Q: What does HSE06 hybrid DFT give for Na2MoO4 in Fd-3m?
A: The theoretical minimum direct band gap is 6.15 eV.
Experiment gives Na2MoO4 (Fd-3m) an optical gap of 4.57 eV (absorption edge from [F(R)hv]^2 plot, UV-Vis diffuse reflectance).

Q: What does MS2 give for ferroelectric NaNO₂?
A: The compression modulus is 29 GPa.
In the lab, NaNO2 (Imm2) shows a bulk modulus of 21.9 GPa (single crystal, diamond-anvil single-crystal XRD).

Q: What does revPBE give for defect chalcopyrite HgGa₂Se₄ in No. 82?
A: The lattice constant a is 5.965 Å and the c is 11.122 Å.
Experiment gives it a = 5.715, c = 10.78 Å (defect chalcopyrite, 298 K).

Task: estimate the BEEF-vdW result for TiOBr in No. 59.
Answer: magnetic moment 0.33 μB/atom

Task: estimate the B3LYP result for KSi₂P₃ in No. 15 (structure relaxed at the r²SCAN level).
Answer: theoretical minimum direct band gap 2.34 eV

Task: estimate the DFT (PBEsol) result for rutile-type MnF₂ (remark: in its own antiferromagnetic order).
Answer: magnetic moment 0.00 μB/atom

Task: estimate the HSE06 with spin-orbit coupling result for chalcopyrite CuInSe₂ (structure relaxed at the r²SCAN level).
Answer: theoretical electronic band gap 0.67 eV
In the lab, it shows a band gap of 1.04 eV (chalcopyrite).

Task: estimate the vdW-DF2 result for orthorhombic KCN in No. 59 (remark: in the model cell's axes, which needn't be the real crystal's).
Answer: elastic tensor component C11 29.4 GPa, elastic tensor component C12 3.6 GPa, elastic tensor component C13 21.8 GPa, elastic tensor component C33 43.0 GPa, elastic tensor component C44 1.8 GPa and elastic tensor component C66 4.4 GPa

Q: What does RPBE give for body-centered tetragonal NbO₂ in No. 88?
A: The electronic contribution to the dielectric constant is 11.6.
When it is measured, the electronic permittivity is 7.4 (low-temperature tetragonal, along c, 298 K, IR reflectance oscillator fit).

Q: What does PBE0 give for Ba₂CuTeO₆ in No. 12 (structure relaxed at the r²SCAN level)?
A: The theoretical electronic band gap is 4.24 eV.

Q: What does HSE06 hybrid DFT give for post-perovskite CaPtO₃?
A: The lattice constant a is 3.120 Å, the lattice constant b is 9.947 Å and the c is 7.314 Å.
When it is measured, a = 3.126, b = 9.92, c = 7.351 Å (on the paper's own axes).

Task: estimate the HSE06 hybrid DFT result for stannite-type Cu₂CoSnS₄ (remark: in its own antiferromagnetic order).
Answer: magnetic moment 0.00 μB/atom

Task: estimate the vdW-DF3-opt2 result for Fe2SiO4 in Pnma (remark: in its own antiferromagnetic order).
Answer: magnetic moment 0.00 μB/atom

Q: What does rev-vdW-DF2 give for chalcocyanite (CuSO₄) (remark: in its own antiferromagnetic order)?
A: The magnetic moment is 0.00 μB/atom.

Q: What does HSEsol give for B1 KI?
A: The maximum Gamma-point phonon wavenumber with the LO-TO correction is 136 1/cm and the longitudinal optical phonon frequency at the Γ point is 136 1/cm.
In the lab, it shows a zone-centre LO phonon of 139 cm⁻¹ (rock-salt, single crystal, from assignment of second-order Raman spectra).

Task: estimate the HSEsol result for Na₂Ti₃O₇ in No. 11 (remark: the highest of several in any direction).
Answer: longitudinal optical phonon frequency at the Γ point 995 1/cm

Q: What does PBE0 give for cubic Nb₃Sn?
A: The lattice constant a is 5.280 Å.
In the lab, it shows a = 5.289 Å (Cr3Si type, 75 at.% Nb).

Q: What does LAK give for type-II clathrate Na₃Si₁₇?
A: The longitudinal sound speed cl is 8.23 km/s, the transverse elastic wave velocity is 4.86 km/s and the Debye temperature is 590 K.
Experiment gives it a Debye temperature of 575 K (type-II clathrate, calorimetric, heat capacity).

Task: estimate the optB86b-vdW result for HoIr in No. 221 (remark: 4f moments left out).
Answer: magnetic moment 0.00 μB/atom

Task: estimate the PBE0 result for CsCl-type TlI in No. 221 (remark: too near zero to be told from an imaginary frequency).
Answer: TO phonon frequency at Γ 19.5 1/cm
Experimentally, it has a zone-centre TO phonon of 52 cm⁻¹ (CsCl type).

Q: What does r²SCANh give for NiSO₄ in No. 63?
A: The enthalpy of formation is -1.54 eV per atom.
Experiment gives it a formation enthalpy of -213 kcal/mol (298 K, dissociation pressure).

Q: What does revTPSS give for scheelite-type BaMoO₄ in No. 88 (remark: without LO-TO splitting)?
A: The maximum zone-center phonon frequency (no LO-TO splitting) is 881 1/cm.
Experiment gives it a highest zone-centre phonon of 892 cm⁻¹ (spontaneous Raman).

Q: What does PET-OMat (a learned potential that was trained on PBE), at its own relaxed structure and not DFT's give for A15 V₃Sn?
A: The V/N is 15.3 A^3/atom.
Experiment gives it a volume of 15.35 Å³/atom (diffraction).

Task: estimate the DFT (PBE) result for ZnCr₂O₄ in No. 227.
Answer: V/N 10.5 A^3/atom
In the lab, it shows a volume of 10.32 Å³/atom (298 K, diffraction).